Calculated properties

zirconium orthosilicate (space group P2/c) (at 8 GPa) was studied in DFT (PBEsol), where its volume per atom equals 11 Å^3/atom. When ZrSiO4 (I41/amd) at ambient pressure is measured, the volume is 10.97 Å³/atom (diffraction).